DFT results

monoclinic CaLa5 [C2/m, no. 12]
functional: PET-OMat-S (machine-learned potential)
arithmetic mean of the Voigt and Reuss shear moduli: 11.82 GPa
aggregate Young's modulus Y (VRH): 30.08 GPa

monoclinic Ir2SbAsS2 [P2_1, no. 4]
functional: PET-OMAD-S+D3(BJ) (machine-learned potential)
arithmetic mean of the Voigt and Reuss shear moduli: 96.22 GPa
aggregate Young's modulus Y (VRH): 242.9 GPa
isotropic Poisson ratio (VRH): 0.262
polycrystalline longitudinal elastic wave velocity vl: 5.286 km/s
transverse wave speed cT in a polycrystalline solid: 3.002 km/s
Debye temperature ΘD from the average sound velocity: 388.5 K

AlSb
functional: PET-OMat-S (machine-learned potential)
arithmetic mean of the Voigt and Reuss shear moduli: 28.21 GPa
aggregate Young's modulus Y (VRH): 71.06 GPa
elastic constant C11: 75.04 GPa
elastic constant C12: 36.37 GPa
elastic constant C44: 36.33 GPa
isotropic Poisson ratio (VRH): 0.260
experiment: shear modulus = 31.9 GPa, Young's modulus = 83 GPa (polycrystal, 298 K), C11 = 87.7 GPa (cubic), C12 = 43.4 GPa (single crystal, 300 K), C44 = 41.55 GPa (sphalerite, 300 K, ultrasonic wave propagation), Poisson's ratio = 0.268 (isotropic average of measured elastic constants)

Li [Im-3m]
functional: MEAM (force field)
arithmetic mean of the Voigt and Reuss shear moduli: 10.17 GPa
aggregate Young's modulus Y (VRH): 25.08 GPa
elastic constant C11: 23.15 GPa
elastic constant C12: 11.89 GPa
elastic constant C44: 15.11 GPa
isotropic Poisson ratio (VRH): 0.233
experiment: shear modulus = 4.24 GPa (bcc, 298 K), Young's modulus = 7.82 GPa (acoustic pulse-echo), C11 = 13.1 GPa (single crystal, 300 K, adiabatic), C12 = 11.4 GPa (single crystal, 298 K, adiabatic), C44 = 8.8 GPa (bcc, 298 K), Poisson's ratio = 0.362 (bcc, 298 K, annealed)

monoclinic Zn4Se2STe [Pm, no. 6]
functional: Stillinger-Weber (force field)
arithmetic mean of the Voigt and Reuss shear moduli: 33.68 GPa
aggregate Young's modulus Y (VRH): 88.49 GPa
maximum phonon frequency at Γ (simulation cell): 420.4 cm-1
ΔE_mix vs. Amm2 Zn4Se3Te and Amm2 Zn4S3Te: 1.578 meV atom⁻¹
isotropic Poisson ratio (VRH): 0.314
polycrystalline longitudinal elastic wave velocity vl: 4.932 km/s

diamond (C)
functional: MACE-MPA-0 (machine-learned potential)
arithmetic mean of the Voigt and Reuss shear moduli: 401.3 GPa
aggregate Young's modulus Y (VRH): 877.0 GPa
elastic constant C11: 738.1 GPa
elastic constant C12: 169.2 GPa
elastic constant C44: 505.3 GPa
isotropic Poisson ratio (VRH): 0.093
experiment: shear modulus = 530 GPa (diamond), Young's modulus = 1000 GPa (diamond, 298 K), C11 = 1076 GPa (diamond, 300 K), C12 = 125.2 GPa (cubic, 298 K), C44 = 576 GPa (diamond, 300 K), Poisson's ratio = 0.07 (diamond, 298 K)

ZrTi2NbN4 [R3m]
functional: MACE-MPA-0 (machine-learned potential)
arithmetic mean of the Voigt and Reuss shear moduli: 127.1 GPa
aggregate Young's modulus Y (VRH): 329.3 GPa
elastic constant C11: 432.1 GPa
elastic constant C12: 173.1 GPa
elastic constant C13: 205.8 GPa
elastic constant C33: 380.7 GPa

cubic ZrIn3N4 [Pm-3m, no. 221]
functional: DFT (PBE)
arithmetic mean of the Voigt and Reuss shear moduli: 64.66 GPa
aggregate Young's modulus Y (VRH): 171.4 GPa
maximum phonon frequency at Γ (simulation cell): 443.1 cm-1
ΔE_mix vs. Fm-3m InN and Fm-3m ZrN: 138.8 meV atom⁻¹
isotropic Poisson ratio (VRH): 0.325
polycrystalline longitudinal elastic wave velocity vl: 5.675 km/s

triclinic SnGeSi2O8 [P-1, no. 2]
functional: rigid-ion Morse (force field)
arithmetic mean of the Voigt and Reuss shear moduli: 137.9 GPa
aggregate Young's modulus Y (VRH): 354.2 GPa
maximum phonon frequency at Γ (simulation cell): 971.2 cm-1
ΔE_mix vs. P21/c GeSiO4 and P21/c SnSiO4: 11.54 meV atom⁻¹

orthorhombic AlGa3Sb3Bi [Pmm2, no. 25]
functional: PET-MAD-S 1.6 (machine-learned potential)
arithmetic mean of the Voigt and Reuss shear moduli: 27.32 GPa
aggregate Young's modulus Y (VRH): 68.69 GPa
maximum phonon frequency at Γ (simulation cell): 304.8 cm-1
ΔE_mix vs. Pmm2 Ga4Sb3Bi and Pmm2 Al4Sb3Bi: 6.913 meV atom⁻¹
isotropic Poisson ratio (VRH): 0.257
polycrystalline longitudinal elastic wave velocity vl: 3.848 km/s

orthorhombic MgZnSc2Al2O8 [Imm2, no. 44]
functional: rigid-ion Morse (force field)
arithmetic mean of the Voigt and Reuss shear moduli: 79.33 GPa
aggregate Young's modulus Y (VRH): 208.5 GPa
maximum phonon frequency at Γ (simulation cell): 850.8 cm-1
ΔE_mix vs. F-43m MgZnAl4O8 and F-43m MgZnSc4O8: 62.41 meV atom⁻¹
isotropic Poisson ratio (VRH): 0.314
polycrystalline longitudinal elastic wave velocity vl: 8.552 km/s

rhombohedral CdZn4S4Te [R3m, no. 160]
functional: PET-OMAD-S+D3(BJ) (machine-learned potential)
arithmetic mean of the Voigt and Reuss shear moduli: 23.44 GPa
aggregate Young's modulus Y (VRH): 63.20 GPa
elastic constant C11: 100.5 GPa
elastic constant C12: 54.62 GPa
elastic constant C13: 47.10 GPa
elastic constant C33: 127.1 GPa